DFT results

1. PbTcBr6 (space group C2/m): HSE06 theoretical band gap 2.3 eV
2. GaAl$_{2}$Te$_{3}$ (space group C2/m): HSE06 theoretical band gap 2.0 eV
3. K$_{2}$Pb(SO$_{4}$)$_{2}$ (lead potassium sulfate) (space group R$\bar{3}$m): HSE06 theoretical band gap 6.1 eV
4. Ca$_{3}$V$_{10}$O$_{25}$ (space group P1): HSE06 theoretical band gap 1.7 eV
5. CsNaTiO$_{3}$ (space group Cmcm): HSE06 theoretical band gap 5.2 eV
6. ZnAlMoO4 (space group Cmcm): r²SCAN+U theoretical band gap 2.4 eV
7. CaCeAc$_{2}$P$_{4}$ (space group P2/m): r²SCAN+rVV10 theoretical band gap 0.3 eV
8. CsPrZnTe$_{3}$ (space group Cmcm): HSE06 (remark: 4f levels left out) theoretical band gap 2.0 eV [experimental value: band gap = 2.12 eV (orthorhombic, approximate)]
9. RbTl$_{2}$AlF$_{6}$ (space group R$\bar{3}$m): HSE06 theoretical band gap 5.8 eV
10. NiTe5 (space group Cmmm): HSE06 theoretical band gap 0.0 eV
11. CdP$_{2}$ (cadmium diphosphide) (space group I4$_{1}$22): HSE06 theoretical band gap 1.4 eV [experimental value: CdP2 (P43212): band gap = 2.02 eV (single crystal, 293 K)]
12. NaNpP$_{2}$O$_{7}$ (space group C2): HSE06 theoretical band gap 3.2 eV
13. Li$_{2}$Cr$_{3}$NbO$_{8}$ (space group P6$_{3}$mc): HSE06 theoretical band gap 3.5 eV
14. NaIn(BF$_{4}$)$_{2}$ (space group P$\bar{3}$): HSE06 theoretical band gap 6.0 eV
15. Al2Te5 (space group C2/m): GW (G0W0 from r²SCAN) theoretical band gap 1.7 eV
16. LaCoB3O7 (space group Cmme): HSE06 theoretical band gap 4.2 eV
17. Li$_{2}$ZrBr$_{6}$ (space group P$\bar{3}$1m): r²SCAN+rVV10 theoretical band gap 3.1 eV
18. Cu2MnAlSe4 (space group I-42m, #121): HSE06 theoretical band gap 0.0 eV
19. TlPrMo2O8 (space group Pbcn): HSE06 (remark: 4f levels left out) theoretical band gap 4.4 eV
20. C8H16N2O6Zn (space group P21/c): HSE06 theoretical band gap 6.0 eV
21. Fr$_{2}$Np$_{2}$O$_{7}$ (space group C2/m): r²SCAN+U theoretical band gap 1.8 eV
22. CuV$_{2}$Te$_{2}$O$_{10}$ (space group P$\bar{1}$): HSE06 theoretical band gap 3.0 eV
23. PbTe$_{3}$ (space group P4/nmm): HSE06 theoretical band gap 0.0 eV
24. Al$_{2}$CrO$_{5}$ (space group Cmcm): HSE06 theoretical band gap 2.5 eV
25. Ba$_{2}$YCr$_{3}$O$_{8}$ (space group P4/mmm): HSE06 theoretical band gap 0.0 eV
26. zeolite SSZ-24 (silicon(IV) oxide): HSE06 theoretical band gap 7.4 eV [experimental value: SiO2 (phase not stated): band gap = 8.6 eV]
27. Cu3Cr4Ti2Se12 (space group C2/c): HSE06 theoretical band gap 0.0 eV
28. Na$_{2}$Sn(C$_{2}$O$_{4}$)$_{2}$ (space group C2/c): HSE06 theoretical band gap 4.1 eV
29. SiH$_{2}$SeS (space group P1): r²SCAN+rVV10 theoretical band gap 1.0 eV
30. Li$_{2}$MnZrS$_{4}$ (space group P2/m): HSE06 theoretical band gap 1.0 eV
31. Sr$_{2}$CdBr$_{6}$ (space group P$\bar{3}$): HSE06 theoretical band gap 3.9 eV
32. WFeP (space group P21/m): r²SCAN theoretical band gap 0.0 eV